DFT results

[PET-OMAD-S (machine-learned potential)] CaCd₂Sb₂ [P3̄m1] (remark: without LO-TO splitting): top optical phonon = 166 cm⁻¹
[PBE+D3(BJ)] Na₅SbF₂ [P4/mmm], at 12 GPa: density of states within about 0.2 eV of the Fermi level = 0.255 states/eV per atom
[DFT (PBE)] CaSrTi2O6 [P4/mmm] (remark: doubtful: it includes the strain energy of another functional's geometry): energy of formation = -3.1 eV per atom
[DFT (PBE)] HfTiS₄ [Cmmm]: lattice constant a = 8.445 Å, lattice constant b = 8.519 Å, lattice constant c = 3.570 Å, density = 4.585 g/cm³, mean distance to the nearest neighbour = 2.450 Å, shortest distance from Ti to its first shell of neighbours = 2.405 Å
[DFT (r2SCAN)] ScTaO₄ [P4̄m2]: energy of formation = -3.3 eV per atom
[rev-vdW-DF2] CrNiAs2Se6 [C2]: net moment = 0.2 μB per atom
[DFT (PBEsol)] MoVSe₄ [Pc]: net moment = 0.2 μB per atom
[DFT (PBEsol)] ZrTaC₂ [R3̄m]: lattice constant a = 3.208 Å, lattice constant c = 15.80 Å, density = 10.48 g/cm³, mean distance to the nearest neighbour = 2.252 Å, shortest distance from Zr to its first shell of neighbours = 2.315 Å, longest distance from Zr to its first shell of neighbours = 2.315 Å
[DFT (PBE)] NaMgSb [P4/nmm]: lowest optical phonon at the zone centre (negative if imaginary) = 75.76 cm⁻¹
[PET-MAD-S 1.6 (machine-learned potential)] Li2VNbO6 [R3]: shear modulus (Hill average) = 49.12 GPa, Young's modulus (Hill average) = 127.2 GPa, elastic constant C11 = 188.3 GPa, elastic constant C12 = 55.82 GPa, elastic constant C13 = 56.47 GPa, elastic constant C33 = 217.2 GPa
[DFT (PBE)] BiTaC₂ [P3m1]: density of states within about 0.2 eV of the Fermi level = 0.358 states/eV per atom
[PET-OMat-S (machine-learned potential)] BaSrZr₂Te₆ [P6̄m2]: energy of formation = -1.1 eV per atom
[MACE-MPA-0+D3(BJ) (machine-learned potential)] cubic pyrochlore Ca₂Nb₂O₇, +0.5% biaxial strain in the (110) plane: volume = 13 Å³ per atom [expt.: unstrained Ca2Nb2O7 (Fd-3m): volume = 12.56 Å³/atom (diffraction)]
[WC] RuCoZr2Si8 [P2/m], at 2.5 GPa: calculated band gap = 0.0 eV
[PET-OMat-S (machine-learned potential)] AgCu₂Sn [P6̄m2]: energy of formation = 0.2 eV per atom
[GFN1-xTB (tight binding)] SnSi5C6 [P3m1], at 6 GPa: hole mass (harmonic mean over directions) = 1.238 m_e
[MACE-MPA-0 (machine-learned potential)] high quartz (SiO₂), -0.8% biaxial strain in the (10-10) plane: volume = 14 Å³ per atom [expt.: unstrained SiO2 (P6222): volume = 13.23 Å³/atom (diffraction)]
[PET-OMAD-S (machine-learned potential)] Pb₂CdH₆ [I4/mmm]: energy of formation = 0.4 eV per atom
[DFT (r2SCAN)] SnSi₃ [P3m1], +3.6% uniaxial strain along [1-100]: lowest optical phonon at the zone centre (negative if imaginary) = 74.50 cm⁻¹
[r²SCAN+rVV10] SnGeO₃ [C2/m], -1.5% biaxial strain in the (001) plane: volume = 13 Å³ per atom
[DFT (PBEsol)] Ba₂CuTeO₆ [I4/mmm]: density of states within about 0.2 eV of the Fermi level = 0.173 states/eV per atom, largest spin moment on one atom = 0.600 μB
[DFT (PBEsol)] CsCl-type FeAl: elastic constant C12 = 148.2 GPa, elastic constant C44 = 152.8 GPa, largest spin moment on one atom = 0.723 μB, Poisson's ratio (Hill average) = 0.262, longitudinal speed of sound in a polycrystal = 7.525 km/s, transverse speed of sound in a polycrystal = 4.271 km/s [expt.: ordered moment = 0 μB (for Fe)]
[DFT (PBEsol)] TaCo₂Al [P4/mmm], spins ferromagnetic: energy of formation = -0.4 eV per atom
[DFT (r2SCAN)] InGaNSb [P3m1], +1% biaxial strain in the (0001) plane (remark: doubtful): mean Fermi velocity = 4.314 10⁵ m/s